rVV10 run on lead selenide [P6₃mc] finished: volume = 32.9 A^3/atom; vs measured: PbSe (Fm-3m): volume 28.71 Å³/atom (diffraction)
PET-MAD-S 1.6 (machine-learned potential) run on BaAuSb [I4₁md] finished: volume = 31.4 A^3/atom; vs measured: BaAuSb (P63/mmc): volume 30.23 Å³/atom (diffraction)
HSE06+D3 run on Cu2GeCl6 [R-3] finished: volume = 22.2 A^3/atom
HSE run on SnPb₃Se₂Te₂ [Fmm2] finished: volume = 32.3 A^3/atom
GGA-PBEsol run on ordered Ga₀.₂Al₀.₈P [I4̄], (110)-plane biaxial strain: +0.5% finished: volume = 20.5 A^3/atom
HSEsol+SOC run on NbMo₃ [P4₂/mmc] finished: volume = 15.9 A^3/atom
GGA-PBEsol run on zircon-type lutetium orthovanadate [I4₁/amd], uniaxial strain ∥ [110]: +2% finished: volume = 12.7 A^3/atom; vs measured: unstrained LuVO4 (I41/amd): volume 12.80 Å³/atom (298 K, diffraction)
Tersoff (force field) run on zinc-blende beryllium oxide, (001)-plane biaxial strain: -1.5% finished: volume = 7.3 A^3/atom; vs measured: unstrained BeO (P63mc): volume 6.90 Å³/atom (diffraction)
MACE-MPA-0 (machine-learned potential) run on PbSn₃Te₄ [Cmmm] finished: volume = 33.4 A^3/atom
LDA run on BaCu4As2 [R-3m] finished: volume = 16.9 A^3/atom; vs measured: volume 18.09 Å³/atom (diffraction)
r²SCAN run on BaCu₂O₃ [Cmmm] finished: volume = 14.9 A^3/atom
BEEF-vdW run on Ga5N2P3 [R3m] finished: volume = 17.3 A^3/atom
mBEEF run on HgPbSe₂ [P4̄m2], (110)-plane biaxial strain: +3% finished: volume = 34.9 A^3/atom
GGA-PBEsol run on K2Li3I5 [C2/m] finished: volume = 33.3 A^3/atom
HSE06+D3(BJ) run on hafnium triselenide [P2₁/m], (001)-plane biaxial strain: -0.5% finished: volume = 21.8 A^3/atom
PET-OMAD-S (machine-learned potential) run on InAl₂P₃ [I4̄m2] finished: volume = 22.0 A^3/atom
GGA-PBEsol run on RuAl₇ [Cmmm] finished: volume = 15.0 A^3/atom
rigid-ion Morse (force field) run on alpha-quartz GeO2 [P3121], -0.8% uniaxial strain along [1-100] finished: volume = 16.5 A^3/atom; vs measured: unstrained GeO2 (P3221): volume 13.53 Å³/atom (diffraction)
GGA-PBEsol run on TiV2O4 [Imma] finished: volume = 10.5 A^3/atom
GFN1-xTB (tight binding) run on ordered ZrSe₀.₇₅S₀.₂₅ [I4mm] (remark: doubtful: it relaxed to a cell whose proportions differ from the given one's by over 8%) finished: volume = 21.6 A^3/atom
PET-OMat-S (machine-learned potential) run on Sb₃GaN₂As₂ [Cmm2] finished: volume = 22.2 A^3/atom
r2SCAN+SOC run on CaMgGa₃ [I4̄m2] finished: volume = 20.6 A^3/atom
GGA-PBEsol run on Lu₃MoO₆ [R3̄] finished: volume = 13.2 A^3/atom
MACE-MPA-0 (machine-learned potential) run on Zr₆ScGa₂O₃ [C2/m] finished: volume = 16.8 A^3/atom